Simulation summary

HSE gives monoclinic HfPtS2Se2 (space group C2/m) (remark: doubtful: it includes the strain energy of another functional's geometry) a formation energy from the elements of -1.00 eV per atom.
r2SCAN+SOC gives MgScCu4 (space group F-43m) a cell volume per atom of 14.3 Å3/atom.
GFN1-xTB (tight binding) gives InGa4N5 (space group R3m) a min. optical phonon freq. at Γ (imag. as negative) of 52.92 cm^-1.
HSE gives tetragonal TiSi4C5 (space group I-4) ((001)-plane biaxial strain: +1.2%) a calculated energy band gap of 2.81 eV.
r²SCAN predicts that trigonal In6P3AsSb2 (space group P3m1) (ε_[1-100] = -0.5%, uniaxial) has a cell volume per atom of 29.2 Å3/atom.
PBE0 gives HfPtSi (space group F-43m) (-1% uniaxial strain along [001]) a calculated energy band gap of 2.46 eV.
r²SCAN predicts that tetragonal Sn4GeTe5 (space group I4) (remark: without LO-TO splitting) has a highest-frequency Γ mode without LO–TO splitting of 144 cm^-1.
TASK gives monoclinic Ca2WSe5 (space group C2) a directionally averaged hole effective mass (harmonic mean) of 1.185 m_0.
PET-OMat-S (machine-learned potential) gives beta-Sn (space group I41/amd) (-1.5% uniaxial strain along [110]) a cell volume per atom of 28.3 Å3/atom. In experiments on unstrained Sn (I41/amd), the volume is 27.05 Å³/atom (diffraction).
vdW-DF-cx predicts that tetragonal AgCuAl2Se4 (space group I-42m) has a min. optical phonon freq. at Γ (imag. as negative) of 37.05 cm^-1.
HISS predicts that Y2CoNiB2N2 (space group P-4m2) has a N(E) within ~0.2 eV of EF of 0.301 states/eV per atom.
r²SCAN predicts that tetragonal TaNbPd2 (space group P4/mmm) has a cell volume per atom of 16.1 Å3/atom.
GGA-PBEsol predicts that Pb3SeTe2 (space group P-3m1) has a min. optical phonon freq. at Γ (imag. as negative) of 44.95 cm^-1, a direction-averaged lattice contribution to the thermal conductivity at 300 K of 1.499 W/mK, a phonon thermal conductivity perpendicular to the c-axis at 300 K of 1.433 W/mK, a lattice thermal conductivity in the c direction at 300 K of 1.632 W/mK and an average lattice thermal conductivity of the isotopically pure crystal at 300 K of 1.503 W/mK.
PET-OMat-S (machine-learned potential) predicts that cubic Rb2AuCl (space group Fm-3m) (remark: without LO-TO splitting) has a highest-frequency Γ mode without LO–TO splitting of 71 cm^-1.
HISS+SOC predicts that Mg2CdHgSe4 (space group I-4) has a directionally averaged hole effective mass (harmonic mean) of 0.381 m_0, a Hill-averaged shear modulus GH of 17.80 GPa, an E_Hill of 48.03 GPa, a maximum zone-centre phonon frequency ω_max of the modelled cell of 293.6 cm^-1, an energy of mixing ΔE_mix (reference states: MgHgSe2 and MgCdSe2, both in space group I-42d) of 0.310 meV atom⁻¹ and an isotropic Poisson ratio (VRH) of 0.349.
GGA-PBEsol gives tetragonal LuGa4N5 (space group I4/m) (remark: without LO-TO splitting) a highest-frequency Γ mode without LO–TO splitting of 664 cm^-1.
HSE predicts that Si3GeO8 (space group P2) has a calculated energy band gap of 6.40 eV.
HSE gives monoclinic GaAlSSe2 (space group Cc) ((001)-plane biaxial strain: -1.5%) a cell volume per atom of 23.8 Å3/atom.
HSE06+BSE gives tetragonal TiSnO4 (space group I-4m2) ((001)-plane biaxial strain: +3%) a binding energy Eb of the lowest-energy direct exciton of 0.715 eV, a lowest dipole-allowed exciton energy of 3.429 eV and a refractive index at 589 nm including excitonic effects of 2.315.
PET-MAD-S 1.6 (machine-learned potential) predicts that orthorhombic MgSb2 (space group Immm) has a formation energy from the elements of -0.11 eV per atom.
WC gives PdGa2 (space group Fm-3m) a N(E) within ~0.2 eV of EF of 0.381 states/eV per atom and an average vF of 10.70 10⁵ m/s.
r²SCAN gives delafossite YCuO2 (space group R-3m) (under +3% shear between [11-20] and [1-100]) an average nearest-neighbor distance of 1.930 angstrom, a shortest Cu nearest-neighbour distance of 1.817 angstrom and a longest Cu bond length in the first coordination shell of 1.817 angstrom.
r2SCAN+SOC predicts that rhombohedral Mg4Se3Te (space group R3m) has a calculated energy band gap of 1.94 eV.
PET-MAD-S 1.6 (machine-learned potential) predicts that tetragonal NaAgCdGeSe4 (space group I-4) has a K0 of 37 GPa.
GGA-PBEsol predicts that triclinic Li2Tl2STeSe2 (space group P1) (remark: doubtful) has a mean electronic dielectric constant ε∞ of 8.746 and a directionally averaged long-wavelength refractive index of 2.957.
HSE predicts that hexagonal SiGe (space group P63mc) (remark: without LO-TO splitting) has a highest-frequency Γ mode without LO–TO splitting of 423 cm^-1. When Si0.5Ge0.5 (diamond-type random alloy, Fd-3m) is measured, the highest zone-centre phonon is 490 cm⁻¹ (film, 300 K, Raman scattering).
MACE-MPA-0 (machine-learned potential) gives LiIr2 (space group Fd-3m) (remark: without LO-TO splitting) a highest-frequency Γ mode without LO–TO splitting of 221 cm^-1.
HSEsol gives tetragonal YAg2Zn2 (space group I4/mmm) ((110)-plane biaxial strain: -2.4%) a cell volume per atom of 18.4 Å3/atom.
GGA-PBEsol predicts that Sc4SiSe3 (space group I4/mmm) (+2% uniaxial strain along [100], other dimensions held) has a N(E) within ~0.2 eV of EF of 0.418 states/eV per atom, a strain-induced change in total energy of 4.970 meV atom⁻¹ and a tension-positive uniaxial stress of 3.833 GPa.
HSE03 predicts that tetragonal GeSi7 (space group I-42m) has a calculated minimum direct energy gap of 1.096 eV.
SevenNet-l3i5+D3(BJ) (machine-learned potential) predicts that monoclinic Ca2Zn4S2TeSe3 (space group C2) (remark: without LO-TO splitting) has a highest-frequency Γ mode without LO–TO splitting of 289 cm^-1.
B1WC gives monoclinic Ba2AgAuO4 (space group C2/m) a cell volume per atom of 17.3 Å3/atom.